crystal & space group & method & average volume per atom [Å^3/atom] & observed \\
\hline
rock-salt LaS & - & LAK & 26.6 & volume = 25.08 Å³/atom (diffraction) \\
rutile SnO$_{2}$ & P4$_{2}$/mnm, tetragonal & SCAN & 12.1 & volume = 11.91 Å³/atom (diffraction) \\
paraelectric SbSI & - & BEEF-vdW & 34.7 & volume = 29.49 Å³/atom (diffraction) \\
low-temperature GeS$_{2}$ & Fdd2, orthorhombic & vdW-DF-cx & 25.3 & volume = 24.82 Å³/atom (diffraction) \\
CaZn2 & Imma & vdW-DF-cx & 20.2 & - \\
L21 GaTiNi$_{2}$ & - & r²SCAN0 & 12.2 & volume = 12.71 Å³/atom (diffraction) \\
cubic SiI$_{4}$ & Pa$\bar{3}$, cubic & SCAN & 45.1 & volume = 42.98 Å³/atom (diffraction) \\
monoclinic KSb$_{5}$S$_{8}$ & Pc, monoclinic & PBE0 & 27.9 & - \\
bismuthinite (Bi$_{2}$S$_{3}$) & Pnma, orthorhombic & MS2 & 25.2 & volume = 25.36 Å³/atom (diffraction) \\
chalcopyrite InAgTe$_{2}$ & - & AM05 & 33.4 & volume = 33.02 Å³/atom (diffraction) \\
InHf$_{2}$C MAX phase & P6$_{3}$/mmc, hexagonal & r²SCANh & 17.6 & - \\
Fe2P-type Pt$_{2}$Ge & - & r²SCAN+rVV10 & 15.3 & - \\
V$_{2}$GeC MAX phase & - & DFT-HSE06 & 11.5 & - \\
monoclinic KSb & P2$_{1}$/c, monoclinic & HSEsol & 37.3 & volume = 37.95 Å³/atom (diffraction) \\
CsTmCdTe3 & Cmcm & revPBE+D3 & 35.5 & volume = 36.54 Å³/atom (293 K, diffraction) \\
YMnO3 & P63cm & DFT-r2SCAN & 12.3 & volume = 12.49 Å³/atom (diffraction) \\
tetragonal AlCuTe$_{2}$ & I$\bar{4}$2d, tetragonal & revPBE+D3 & 26.4 & - \\
CsLiSO4 & Pnma & r²SCAN+D3 & 15.8 & volume = 16.19 Å³/atom (diffraction) \\
hcp Tl & - & PBE0 & 30.0 & volume = 28.04 Å³/atom (5 K, diffraction) \\
orthorhombic Th$_{2}$Cu$_{3}$K$_{3}$S$_{7}$ & Cmcm, orthorhombic & optB88-vdW & 23.4 & Th2Cu3K3S7 (Pbcn): volume = 23.32 Å³/atom (273 K, diffraction) \\
orthorhombic Bi$_{2}$I$_{4}$O$_{13}$ & P2$_{1}$2$_{1}$2$_{1}$, orthorhombic & DFT-HSE06 & 16.2 & volume = 15.62 Å³/atom (163 K, diffraction) \\
tetragonal CuN$_{3}$ & I4$_{1}$/a, tetragonal & vdW-DF2 & 16.0 & - \\
CsCl-type CuSc & - & DFT-PBE & 17.3 & volume = 17.26 Å³/atom (diffraction) \\
half-Heusler CoZrSb & F$\bar{4}$3m, cubic & vdW-DF3-opt2 & 18.5 & - \\
SmScO3 & Pnma & HSE06+D3 & 12.3 & volume = 12.70 Å³/atom (diffraction) \\
B2 CsI & - & PBEsol, at 300 K with vibrations, on the crystal relaxed again in that & 48.0 & volume = 47.62 Å³/atom (diffraction) \\
hexagonal ErSi$_{2}$ & P6/mmm, hexagonal & LAK & 18.6 & - \\
layered perovskite Nb$_{2}$Sr$_{2}$O$_{7}$ & Cmc2$_{1}$, orthorhombic & r²SCANh & 13.8 & volume = 13.58 Å³/atom (diffraction) \\
tetragonal Au$_{2}$LaGe$_{2}$ & I4/mmm, tetragonal & DFT-PBE & 21.4 & - \\
Co2FeSi & Fm-3m & DFT-PBE & 11.1 & - \\
orthorhombic ErSi & Cmcm, orthorhombic & r²SCAN+rVV10 & 20.6 & volume = 20.49 Å³/atom (diffraction) \\
vacancy-ordered double perovskite Rb2TeBr6 & Fm-3m & r²SCAN+D4 & 34.9 & - \\